Computed values

When rock-salt LaTe is calculated with RPBE, the stiffness matrix element C33 is 124 GPa, the stiffness matrix element C44 is 8.4 GPa and the stiffness matrix element C66 is 8.4 GPa.
When Mg2Si (Fm-3m) is measured, the band gap is 0.77 eV (cubic). When cubic Mg₂Si in Fm3̄m is calculated with RPBE, the computed VBM–CBM gap is 0.3 eV.
When alunite (KAl₃(SO₄)₂(OH)₆) is calculated with r2SCAN+D4, the polycrystalline shear modulus G is 55.8 GPa, the polycrystalline elastic modulus E is 132 GPa, the Poisson coefficient ν in the isotropic approximation is 0.182, the stiffness matrix element C11 is 200 GPa, the stiffness matrix element C12 is 52.1 GPa and the stiffness matrix element C13 is 29.2 GPa.
We ran rVV10 on KPb2Cl5 in P21/c and found that its stiffness matrix element C33 is 39.5 GPa, its stiffness matrix element C44 is 12.7 GPa and its stiffness matrix element C66 is 15.9 GPa.
We ran revPBE+D3 on m-GaTe and found that its highest zone-centre mode frequency (LO/TO splitting included) is 281 cm-1.
Experimentally, Hg2SO4 (P2/c) has a formation enthalpy of -741.99 kJ/mol, or -1.0986 eV/atom (298 K). When monoclinic Hg₂SO₄ in P2/c is calculated with BEEF-vdW, the E_f is -0.9 eV per atom.
As measured, Tl2Hg3Se4 (C2/c) has an optical gap of 1.57 eV (at an unstated temperature). When monoclinic Tl₂Hg₃Se₄ in C2/c (at the r2SCAN+rVV10 geometry) is calculated with r2SCAN0, the computed Eg^dir is 2.76 eV.
We ran revPBE+D3 on wolframite-type NiWO₄ (remark: D3 may have made this false; of the electrons alone, at long wavelengths) and found that its optical index n is 2.87 and its double refraction is 0.189.
Experimentally, LiVO2 (R-3m) has a = 2.841, c = 14.75 Å (layered). When layered LiVO₂ in R3̄m is calculated with vdW-DF-cx, the cell parameter a is 2.824 angstrom and the c is 14.800 angstrom.
In the lab, PbSiO3 (P2/c) shows a = 11.195, b = 7.037 Å (single crystal, single-crystal X-ray diffraction, on the paper's own axes). We ran DFT-PBE on monoclinic PbSiO₃ in P2/c and found that its cell parameter a is 11.411 angstrom, its b-axis length is 7.182 angstrom, its c is 13.252 angstrom and its β angle is 119.54 deg.
We ran PBE+U on orthorhombic YbFeO₃ and found that its E_f is -2.4 eV per atom.
As measured, BaMn2As2 (I4/mmm) has an ordered moment of 3.88 μB (tetragonal ThCr2Si2-type, for Mn, 10 K, neutron powder diffraction). When tetragonal BaMn₂As₂ in I4/mmm is calculated with BLYP, the spin moment per Mn atom is 3.48 μB.
When Cr3Si (Pm-3n) is measured, the C44 is 128.7 GPa (single crystal, ultrasonic wave speeds). We ran r2SCAN+D4 on A15 Cr₃Si and found that its stiffness matrix element C33 is 411 GPa, its stiffness matrix element C44 is 154 GPa and its stiffness matrix element C66 is 154 GPa.
When trigonal CaMg₂Bi₂ in P3̄m1 is calculated with HSEsol, the E_f is -0.7 eV per atom.
When orthorhombic KAg₁₁V₄O₁₆ in Pbca is calculated with SCAN, the cell parameter a is 10.388 angstrom, the b-axis length is 16.554 angstrom and the c is 10.581 angstrom.
As measured, AlN (P63mc) has a C33 of 390 GPa, a C44 of 118 GPa and a C66 of 135 GPa (wurtzite, 300 K, obtained as (C11-C12)/2). When wurtzite AlN in P6₃mc is calculated with HSE06+D3, the stiffness matrix element C33 is 383 GPa, the stiffness matrix element C44 is 125 GPa and the stiffness matrix element C66 is 133 GPa.